Computed values

At the r2SCAN+U level, VAsO4 (space group P21212) shows a cell volume per atom of 9.6 Å3/atom. At the r2SCANh level, LiScS2 (space group Pmmn) shows a cell volume per atom of 18.0 Å3/atom. According to r²SCAN, B3O4F (space group Ama2) has a cell volume per atom of 7.5 Å3/atom. At the PBE level, Ti7O6N3 (space group P-6) (no spin) shows a cell volume per atom of 9.7 Å3/atom. At the r2SCAN+U level, LiMn5O6 (space group P31m) shows a cell volume per atom of 12.7 Å3/atom. According to optB86b-vdW, sodium perrhenate (space group I41/amd) has a cell volume per atom of 15.5 Å3/atom. According to r2SCAN+rVV10, ThCI (space group C2/m) has a cell volume per atom of 26.6 Å3/atom. At the r²SCAN level, LiZnPO4 (space group R3) shows a cell volume per atom of 11.6 Å3/atom. Measurements on it find a volume of 11.61 Å³/atom (293 K, diffraction). At the r2SCAN+rVV10 level, ZrICl (space group P21/m) shows a cell volume per atom of 27.1 Å3/atom. According to r²SCAN, KRuO3 (space group R-3) has a cell volume per atom of 14.6 Å3/atom. At the r²SCAN level, Na2MgSi (space group P63/mmc) shows a cell volume per atom of 23.5 Å3/atom. At the r2SCAN+rVV10 level, CsSbBr6 (space group F-43m) shows a cell volume per atom of 38.0 Å3/atom. According to HSE06, NiMnS2 (space group R-3m) has a cell volume per atom of 16.0 Å3/atom. According to r2SCAN+U, CsFeO (space group I4/mmm) has a cell volume per atom of 26.6 Å3/atom. At the r2SCANh level, LiCaP7 (space group P213) shows a cell volume per atom of 23.9 Å3/atom. At the r²SCAN level, AcAl2Ge2 (space group P-3m1) shows a cell volume per atom of 23.8 Å3/atom. At the r2SCANh level, Ca2YH7 (space group I4/mmm) shows a cell volume per atom of 11.0 Å3/atom. According to r2SCAN+rVV10, Y3Th2P4 (space group R-3m) has a cell volume per atom of 25.0 Å3/atom. According to r²SCAN, Sc6WO12 (space group R-3) has a cell volume per atom of 11.3 Å3/atom. As measured, Sc6WO12 (R-3) has a volume of 11.66 Å³/atom (diffraction). At the r²SCAN level, Li5NiO4 (space group C2/m) shows a cell volume per atom of 8.0 Å3/atom. At the r²SCAN level, In2AlN3 (space group Cmc21) shows a cell volume per atom of 13.6 Å3/atom. At the r²SCAN level, Sc3Pt2 (space group R-3) shows a cell volume per atom of 20.2 Å3/atom. At the r²SCAN level, Ru4Ir3B3 (space group P63mc) shows a cell volume per atom of 11.6 Å3/atom. According to r2SCAN+U, MgNi2O5 (space group P-1) has a cell volume per atom of 9.8 Å3/atom.